| formula | symmetry | system | theory | remark | result | expt. |
|---|---|---|---|---|---|---|
| SnGeO4 | Cmmm, orthorhombic | - | MACE-MPA-0 (machine-learned potential) | - | formation energy from the elements -1.76 eV per atom | - |
| HfNbN2 | P-6m2, hexagonal | - | SevenNet-0 (machine-learned potential) | - | lowest optical phonon frequency at Γ (imaginary shown as negative) 127.0 1/cm | - |
| Pt2CuAl | P3m1 | on the lattice of Ag2CuAl | DFT-r2SCAN | - | basal-plane ρλ 10.23 10⁻¹⁶ Ω m²; bulk resistivity × MFP, c direction 38.40 10⁻¹⁶ Ω m² | - |
| cadmium(II) telluride | - | biaxial ε_∥ = -1.5%, (110) plane | AM05+SOC | - | average volume per atom 34.2 Å³ per atom | unstrained CdTe (F-43m): volume 34.01 Å³/atom (diffraction) |
| trilithium bismuthide | Fm-3m, cubic | constrained to the Li3Sb lattice | HSE06@PBE | - | calculated lowest direct bandgap 2.059 eV | - |
| Ru2Ge3 | I4/mmm, tetragonal | - | MACE-MPA-0 (machine-learned potential) | without LO-TO splitting | highest phonon wavenumber at q = 0 (without LO–TO splitting) 219 1/cm | - |
| ScInAlN3 | P3m1, trigonal | +1% uniaxial deformation along [0001] | GW (G0W0 from PBEsol) | - | calculated energy gap 2.92 eV | - |
| TaRuGe | P4/nmm, tetragonal | - | DFT-PBE | - | average volume per atom 16.2 Å³ per atom | - |
| cubic rubidium magnesium trifluoride | - | - | GW (G0W0 from PBEsol) | - | calculated energy gap 11.27 eV | - |
| antifluorite dilithium sulfide | - | - | DFT-PBEsol | - | density 1.688 g/cm3; mean NN distance 2.449 Å; a-axis lattice constant 5.655 Å; ⟨d_NN⟩ (S site, 8-fold coordination) 2.449 Å | density 1.66 g/cm³ (given as specific gravity), a = 5.71 Å (fluorite, X-ray diffraction) |
| magnesium monoxide | - | at 3 gigapascals | HSE06@PBE | - | calculated energy gap 6.66 eV | MgO (Fm-3m) at ambient pressure: band gap 7.77 eV (reflectance) |
| zinc monoselenide | - | biaxial ε_∥ = +2%, (110) plane | GW (G0W0 from PBE) | - | calculated energy gap 2.11 eV | unstrained ZnSe (F-43m): band gap 2.58 eV (298 K, direct) |
| TiTaRuAl | P4mm | - | DFT-PBE | - | calculated energy gap 0.00 eV | - |
| brucite MgH2O2 | P-3m1 | at 3 GPa | HSE06@PBE | - | calculated energy gap 6.78 eV | - |
| wurtzite AlN | P63mc | -2.25% biaxial strain in the (0001) plane | DFT-PBEsol | - | hole effective mass (harmonic mean over directions) 0.856 m_e; ΔE vs. the undeformed cell 16.04 meV atom⁻¹; average in-plane stress (tensile positive) -11.19 GPa | - |
| AgAlS2 | P3m1 | -0.75% uniaxial strain along [0001] | MACE-MPA-0 (machine-learned potential) | - | average volume per atom 18.8 Å³ per atom | unstrained AgAlS2 (P3m1): volume 18.14 Å³/atom (diffraction) |